1. ilmenite-type MnNiO3 [R-3], Mg substituting for Mn, 12.5% Mg: DFT-PBE (remark: not the ground state) lattice constant a 4.966 Å, lattice constant c 13.55 Å, mean distance from the doped site to its 6 nearest neighbours 2.066 Å, change in volume per atom -0.510 %
2. MgBeZn4Se6 [P3m1], In dopant on a Zn site (InZn) (site 1 of 4), 1/12 substitution: DFT-PBEsol substitution energy 1.50 eV
3. WO3 [Pm-3m], neutral O vacancy, 32-atom cell, W-rich: vdW-DF-C09 (remark: doubtful: it includes the strain energy of another functional's geometry) formation energy 0.66 eV
4. fcc Ir [Fm-3m], neutral single vacancy (VIr), 36-atom supercell, referenced to the pure elements: DFT-PBEsol formation energy 1.92 eV [experimental value: Ir (Fm-3m): vacancy formation energy 1.97 eV]
5. L10 FeNi: DFT-PBEsol volume 10.8 Å³/atom [experimental value: volume 11.49 Å³/atom (diffraction)]
6. CdHgSe2 [P-4m2]: r²SCAN+D3(BJ) elastic Debye temperature 154.7 K
7. GeSiO4 (001) [P2_1], slab thickness = 14.0 Å: DFT-PBEsol mean distance to the nearest neighbour 1.660 Å, distance between the film's outermost nuclei 13.61 Å, shortest distance between two atoms 1.630 Å
8. Sr2TiSnO6 (100) [I4/m], slab thickness = 5.7 Å: DFT-PBE mean distance to the nearest neighbour 2.025 Å, distance between the film's outermost nuclei 4.825 Å, shortest distance between two atoms 1.766 Å